{"compound": "BaSrTiO4", "space_group": "C2/m", "method": "DFT (r2SCAN)", "average volume per atom [Å^3/atom]": 16.5}
{"compound": "Co1 Ni4 Sc1", "space_group": "F-43m, no. 216", "method": "DFT (r2SCAN)", "average volume per atom [Å^3/atom]": 12.3}
{"compound": "Li4GdLuIn2", "space_group": "P4/mmm", "method": "DFT (r2SCAN)", "ρ_calc [g/cc]": 6.19, "energy relative to competing phases [meV atom⁻¹]": 8, "atomization energy per atom [eV/atom]": 2.76, "density of states at the Fermi level [per eV per atom]": 0.13}
{"compound": "Ge1 O6 Si2", "space_group": "P32, no. 145", "method": "DFT (r2SCAN)", "average volume per atom [Å^3/atom]": 12.9}
{"compound": "wulfenite (PbMoO4)", "method": "hybrid DFT (HSE06)", "calculated bandgap [eV]": 3.74}
{"compound": "Sn1 Sr1 Zn1", "space_group": "P63/mmc, no. 194", "method": "DFT (r2SCAN)", "heat of formation [eV/atom]": -0.60}
{"compound": "Ge", "space_group": "R-3m, no. 166", "method": "DFT (r2SCAN)", "ρ_calc [g/cc]": 5.31, "energy relative to competing phases [meV atom⁻¹]": 65, "atomization energy per atom [eV/atom]": 3.81, "density of states at the Fermi level [per eV per atom]": 0.14, "lab value": "Ge (Fd-3m): cohesive energy = 3.9 eV per atom (approximate value); Ge (diamond, Fd-3m): density = 5.32 g/cm³ (298 K)"}
{"compound": "K2COS2·2H2O", "space_group": "P1, no. 1", "method": "hybrid DFT (HSE06)", "calculated min. direct gap [eV]": 3.97}
{"compound": "Ga1 Zn2", "space_group": "P-3m1, no. 164", "method": "DFT (r2SCAN)", "heat of formation [eV/atom]": 0.07}
{"compound": "Na2Cu2F7", "space_group": "C2/c", "method": "DFT (r2SCAN)", "maximum local moment m_max [μB]": 1.02, "μ_0M_s [T]": 0.00, "abs((N_↑ − N_↓)/(N_↑ + N_↓)) at E_F [%]": 0.0, "FM stabilisation energy against the most favourable competing order [meV per magnetic atom]": -17}
{"compound": "Fe2 Li1 Mn1 O4", "space_group": "P-1, no. 2", "method": "r2SCAN+U", "ρ_calc [g/cc]": 5.08, "energy relative to competing phases [meV atom⁻¹]": 33}
{"compound": "Sr2MnPoO6", "space_group": "P21/c", "method": "r2SCAN+U", "total magnetic moment per atom [μ_B/atom]": 0.00}
{"compound": "B3 Bi1 Cd4 O10", "space_group": "Cm, no. 8", "method": "DFT (r2SCAN)", "reaction energy for O2 evolution [eV per molecule]": 4.35, "first-stage gravimetric O2 release capacity [%]": 1.7}
{"compound": "ZrGa2", "space_group": "Cmmm", "method": "DFT (r2SCAN)", "ρ_calc [g/cc]": 7.21, "atomization energy per atom [eV/atom]": 4.41, "density of states at the Fermi level [per eV per atom]": 0.31}
{"compound": "Ca2 La1 Tl1", "space_group": "I-4, no. 82", "method": "r2SCAN+rVV10", "ρ_calc [g/cc]": 4.94, "atomization energy per atom [eV/atom]": 3.07}
{"compound": "C2 F2 S4", "space_group": "P-1, no. 2", "method": "PBE+D3", "average volume per atom [Å^3/atom]": 19.4}
{"compound": "F19 Mn4 Rb8", "space_group": "Pm-3m, no. 221", "method": "hybrid DFT (HSE06)", "maximum local moment m_max [μB]": 4.23, "μ_0M_s [T]": 0.14, "FM stabilisation energy against the most favourable competing order [meV per magnetic atom]": -36}
{"compound": "Fe5 La2 Ni12", "space_group": "R-3m, no. 166", "system": "double counting: fixed, kelvin: 600", "method": "PBEsol+DMFT at 600 K with a fixed double counting", "relative DMFT spectral weight of the magnetic ions at the poorer gap edge (taken as 0 for no gap or a gap set by a wide band) [%]": 0.0}
{"compound": "Cs1 Rb1 Te1", "space_group": "Pnma, no. 62", "method": "DFT (r2SCAN)", "total magnetic moment per atom [μ_B/atom]": 0.00}
{"compound": "Al1 Cu2 Li1", "space_group": "Fm-3m, no. 225", "method": "DFT (r2SCAN)", "average volume per atom [Å^3/atom]": 12.4}
{"compound": "Li1 Mo1 O2", "space_group": "C2/c, no. 15", "method": "DFT (r2SCAN)", "calculated bandgap [eV]": 1.23}
{"compound": "Cd1 Cu2 Se4 Si1", "space_group": "Pmn21, no. 31", "method": "DFT (r2SCAN)", "ρ_calc [g/cc]": 5.40, "energy relative to competing phases [meV atom⁻¹]": -3, "atomization energy per atom [eV/atom]": 3.43}
{"compound": "Be1 Cl4 Tl1", "space_group": "P-3, no. 147", "method": "DFT (r2SCAN)", "total magnetic moment per atom [μ_B/atom]": 0.00}
{"compound": "Co1 Cs2 O4 Zn1", "space_group": "I-4, no. 82", "method": "DFT (r2SCAN)", "maximum local moment m_max [μB]": 2.94, "μ_0M_s [T]": 0.00, "FM stabilisation energy against the most favourable competing order [meV per magnetic atom]": -49.5}
{"compound": "Co2 K1 La1 O5", "space_group": "P4/mmm, no. 123", "method": "r2SCAN+U", "heat of formation [eV/atom]": -1.98}
{"compound": "Mn1 O4 Se1", "space_group": "Cmcm, no. 63", "method": "r2SCAN+rVV10", "average volume per atom [Å^3/atom]": 12.8, "lab value": "Mn1 O4 Se1 (Pnma): volume = 13.39 Å³/atom (diffraction)"}
{"compound": "K2Cu2TiS4", "space_group": "P42/mcm", "method": "DFT (PBE)", "total magnetic moment per atom [μ_B/atom]": 0.00}
{"compound": "Cl6 Cu1 Mn1 Rb2", "space_group": "C2/m, no. 12", "method": "r2SCAN+U+rVV10", "average volume per atom [Å^3/atom]": 25.4}
{"compound": "Al1 Cu2 In1 S4", "space_group": "I-42m, no. 121", "method": "hybrid DFT (HSE06)", "calculated min. direct gap [eV]": 1.79, "ρ_calc [g/cc]": 4.12, "energy relative to competing phases [meV atom⁻¹]": 4}
{"compound": "Ge1 Ru2 Si1 Sr1", "space_group": "Fdd2, no. 43", "method": "DFT (PBE)", "total magnetic moment per atom [μ_B/atom]": 0.00}
{"compound": "Fe4 Hf1 P2", "space_group": "P42/mnm, no. 136", "method": "DFT (r2SCAN)", "ρ_calc [g/cc]": 8.70, "energy relative to competing phases [meV atom⁻¹]": 4, "atomization energy per atom [eV/atom]": 5.11, "density of states at the Fermi level [per eV per atom]": 0.56}
{"compound": "Ni2VSe4", "space_group": "C2/m", "system": "double counting: fixed, kelvin: 600", "method": "PBEsol+DMFT at 600 K with a fixed double counting", "relative DMFT spectral weight of the magnetic ions at the poorer gap edge (taken as 0 for no gap or a gap set by a wide band) [%]": 0.0}